{"formula": "HfBiSbO₆", "sg": "#149", "xc": "r2SCANh", "calculated band gap [eV]": 3.7}
{"formula": "Cs2KMoF6", "sg": "Fm-3m", "xc": "DFT (PBE)", "calculated band gap [eV]": 2.1}
{"formula": "ThIBr", "sg": "#194", "xc": "r2SCAN+rVV10", "calculated band gap [eV]": 0.0}
{"formula": "chalcopyrite zinc silicon phosphide", "observed": "band gap 2.07 eV (chalcopyrite, pseudodirect)", "xc": "DD-RSH-CAM with spin-orbit coupling", "calculated band gap [eV]": 2.0}
{"formula": "boron oxide", "sg": "#60", "case": "no spin", "observed": "B2O3 (amorphous): optical gap 7.2 eV", "xc": "DFT (r2SCAN)", "calculated band gap [eV]": 9.3}
{"formula": "ZnLi₂SiSe₄", "sg": "#82", "xc": "HSEsol", "calculated band gap [eV]": 3.7}
{"formula": "cinnabar (mercury sulfide)", "observed": "band gap 2.0 eV (hexagonal, 300 K)", "xc": "hybrid DFT (HSE06)", "calculated band gap [eV]": 2.2}
{"formula": "CdCs₂I₂Br₂", "sg": "#40", "xc": "r2SCAN+rVV10", "calculated band gap [eV]": 3.8}
{"formula": "IrCaBaH₅", "sg": "#129", "xc": "hybrid DFT (HSE06)", "calculated band gap [eV]": 1.0}
{"formula": "Ti8Nb", "sg": "P-62m", "xc": "DFT (r2SCAN)", "calculated band gap [eV]": 0.0}
{"formula": "cesium hexafluorobismuthate", "sg": "#148", "xc": "an optimally tuned hybrid with spin-orbit coupling", "calculated band gap [eV]": 8.0}
{"formula": "LaGeAsO₆", "sg": "#149", "xc": "hybrid DFT (HSE06)", "calculated band gap [eV]": 5.8}
{"formula": "half-Heusler LiMgSb", "sg": "F-43m", "xc": "r2SCAN+rVV10", "calculated band gap [eV]": 1.3}
{"formula": "InSbTe₃", "sg": "#160", "xc": "HSE06+D3", "calculated band gap [eV]": 0.1}
{"formula": "NbNaS₂", "sg": "#194", "xc": "hybrid DFT (HSE06)", "calculated band gap [eV]": 1.1}
{"formula": "BeNa₂GeO₄", "sg": "#7", "xc": "hybrid DFT (HSE06)", "calculated band gap [eV]": 5.8}
{"formula": "Bi₂PtPdLa₂", "sg": "#160", "xc": "hybrid DFT (HSE06)", "calculated band gap [eV]": 0.2}
{"formula": "CsCuZn2Se3", "sg": "P2221", "xc": "hybrid DFT (HSE06)", "calculated band gap [eV]": 2.7}
{"formula": "orthorhombic-II zirconia", "observed": "ZrO2 (P21/c): band gap 5.5 eV", "xc": "hybrid DFT (HSE06)", "calculated band gap [eV]": 4.4}
{"formula": "ThFe₄Cu₃O₁₂", "sg": "#204", "xc": "r2SCAN+U", "calculated band gap [eV]": 0.0}
{"formula": "AlBe₂Mn₂", "sg": "#139", "xc": "DFT (r2SCAN)", "calculated band gap [eV]": 0.0}
{"formula": "Ac₂RbAsS₂", "sg": "#164", "xc": "hybrid DFT (HSE06)", "calculated band gap [eV]": 1.9}
{"formula": "RbNaFe2O4", "sg": "Pc", "xc": "DFT (PBE)", "calculated band gap [eV]": 1.6}
{"formula": "Mg₆Y₂S₉", "sg": "#162", "xc": "DD-r2SCANH with spin-orbit coupling", "calculated band gap [eV]": 3.9}
{"formula": "TiFe₇O₁₂", "sg": "#12", "xc": "r2SCAN+U", "calculated band gap [eV]": 0.9}
{"formula": "MoAgF₈", "sg": "#84", "xc": "r2SCAN+U", "calculated band gap [eV]": 1.2}
{"formula": "lithium iron(II) chloride", "sg": "#65", "xc": "r2SCAN+rVV10", "calculated band gap [eV]": 0.7}
{"formula": "iron ditelluride", "sg": "#205", "observed": "FeTe2 (Pnnm): band gap 0.35 eV (electrical transport)", "xc": "hybrid DFT (HSE06)", "calculated band gap [eV]": 0.0}
{"formula": "Na2ScInBr6", "sg": "P-3", "xc": "hybrid DFT (HSE06)", "calculated band gap [eV]": 3.5}
{"formula": "MnLaON", "sg": "#59", "xc": "hybrid DFT (HSE06)", "calculated band gap [eV]": 1.5}
{"formula": "Mn₂NaAsTe", "sg": "#109", "xc": "r2SCAN+rVV10", "calculated band gap [eV]": 0.8}
{"formula": "Cu₄La₂Ca₂O₉", "sg": "#12", "xc": "hybrid DFT (HSE06)", "calculated band gap [eV]": 2.3}